DFT results

[r²SCAN+SOC] IrLiRb2I4Br2 [C2/m]: theoretical band-gap energy = 1.62 eV
[HSE12s] ordered Mg0.25Zn0.75SiO3 [C2]: theoretical band-gap energy = 5.99 eV
[GGA-PBEsol] Al2CO (aluminum monoxycarbide) [R-3m], pressurized to 6 GPa: theoretical band-gap energy = 0.71 eV
[r²SCAN] In3NaP2Te2 [P-4m2], under biaxial strain of -2% in the (001) plane: theoretical band-gap energy = 0.69 eV
[rev-vdW-DF2] ordered In0.5Al0.5N [P3m1], [0001] axis strained uniaxially by +0.75%: theoretical band-gap energy = 0.62 eV; vs expt.: In0.5Al0.5N (alloy, wurtzite, P63mc): optical gap = 2.56 eV (film, sputtered on sapphire, degenerate n-type 10^20-10^21 cm-3, Burstein-Moss shifted)
[HSE] zinc-blende boron arsenide: theoretical band-gap energy = 1.83 eV; vs expt.: band gap = 1.8 eV (approximate value)
[AM05] Ag3ScY [Cmcm]: theoretical band-gap energy = 0.00 eV
[GGA-PBEsol] MoP2 (molybdenum diphosphide) [C2/m], in the NbP2 lattice: theoretical band-gap energy = 0.00 eV; vs expt.: unstrained MoP2 (orthorhombic Cmc21): band gap = 0 eV (metallic, no gap)